First-principles data

| Formula | Symmetry | System | measured | Theory | Remark | Ionization potential [eV] |
|---|---|---|---|---|---|---|
| alpha-InCuSe₂ | - | (110)-oriented surface, 4.1 Å slab | InCuSe2 (I-42d): ionisation energy = 5.65 eV (single crystal, (011) face, photoelectron spectroscopy) | GGA-PBE | - | 5.30 |
| SnO | No. 31 | two-dimensional structure, 4L | SnO (P4/nmm): ionisation energy = 4.65 eV (film, p-type, measured in air, photoelectron spectroscopy in air) | DFT-LDA | - | 5.12 |
| CuPt-ordered Ga2PAs | R3m | (11-20) surface, 4.0 Å film | - | GGA-PBE | - | 4.97 |
| rutile (TiO₂) | - | (110)-oriented surface, 6.5 Å slab | ionisation energy = 8.2 eV ((110) face) | GGA-PBEsol | - | 7.52 |
| LaOBiS2 | - | sheet | - | GGA-PBE | - | 5.27 |
| ZrSSe | No. 156 | two-dimensional structure, 2L | - | r²SCAN+D3(BJ) | doubtful | 6.11 |
| rock-salt RbF | Fm-3m | (001) surface, 8.6 Å film | - | HSE06@PBE | - | 7.48 |
| GeSc₂Se₂Te₂ | No. 44 | (010)-oriented surface, 8.6 Å slab | - | GGA-PBEsol | - | 4.78 |
| Na2PdC2 | P-3m1 | (11-20) surface, 8.9 Å film | - | r²SCAN | - | 3.74 |
| Cd₃SeTe₂ | No. 44 | (010)-oriented surface, 6.7 Å slab | - | PBEsol+D3(BJ) | - | 5.45 |
| Pb₃SSeTe | No. 107 | (110)-oriented surface, 9.3 Å slab | - | DFT-LDA | - | 4.66 |
| GeSiN₂O | No. 9 | (010)-oriented surface, 5.6 Å slab | - | GGA-PBEsol | - | 6.40 |
| PdLi₂O₂ | No. 71 | (010)-oriented surface, 5.7 Å slab | - | GGA-PBEsol | - | 4.15 |
| ZnHgCdSe₃ | No. 156 | (11-20)-oriented surface, 4.3 Å slab | - | GGA-PBEsol | - | 5.68 |
| ordered Mg₀.₅Zn₀.₅O | - | (110)-cut slab, approximately 8 Å thick, {100} in cubic notation, with tin replacing the outermost zinc | - | HSE06@PBE | - | 5.82 |
| Al₂NP | No. 160 | (11-20)-oriented surface, 6.9 Å slab | - | r²SCAN | - | 5.46 |
| Ga₄GeS₈ | No. 12 | (110)-oriented surface, 7.0 Å slab | - | HSEsol | doubtful: the cells may differ in a second way, such as a distortion that only some of them made, so their differences needn't come from the stated change | 7.19 |
| zinc-blende Si₀.₅Ge₀.₅ | No. 216 | (110)-oriented surface, 7.9-Å-thick slab passivated with hydrogen | - | r²SCAN | - | 4.74 |
| ZnS | - | (10-10)-cut slab, ~13 Å thick, outermost S replaced by Te | - | HSE06@PBE | - | 4.94 |
| orthorhombic ZnAs | - | (001)-oriented surface, 11.5 Å slab | - | PBE+D3 | - | 4.69 |
| Sn3Se2S4 | P-1 | sheet, 1 layer | - | PBE+D3(BJ) | - | 6.44 |
| zinc-blende AlAs | - | (110)-oriented surface, 10.0 Å slab | AlAs (F-43m): ionisation energy = 6 eV | r²SCAN | - | 5.62 |
| AlGaInAs₃ | No. 44 | (010)-oriented surface, 6.2 Å slab | - | GGA-PBE | - | 5.00 |
| 2H-SnS₂ | - | two-dimensional structure, 4L | SnS2 (P-3m1): ionisation energy = 6.44 eV (single crystal, 300 K, slight surface contamination, possible band bending, XPS) | optB88-vdW | - | 6.70 |
| beta-Si₃N₄ | - | (0001)-oriented surface, 5.9 Å slab | - | r²SCAN | - | 6.40 |
| GaSe | - | two-dimensional structure | - | GGA-PBE | - | 5.83 |
| ordered Sn₀.₅Ge₀.₅Se | No. 26 | two-dimensional structure, 3L | - | r²SCAN+rVV10 | doubtful | 4.99 |
| ordered Mg₀.₅Cd₀.₅S | No. 156 | (11-20)-oriented surface, 12.2 Å slab | - | GGA-PBEsol | - | 6.28 |
| Ta₂O₅ | No. 65 | (010)-oriented surface, 6.6 Å slab | - | HSE06@PBE | - | 6.87 |
| ZnCdMgTe₃ | No. 186 | (10-10)-oriented surface, 11.6 Å slab | - | revPBE | - | 5.24 |
| BiSeCl | No. 62 | (010)-oriented surface, 6.2 Å slab | - | GGA-PBE | - | 5.77 |
| ordered InSe₀.₅S₀.₅ | No. 160 | two-dimensional structure, 1 ML | - | PBE0@PBE | doubtful | 7.15 |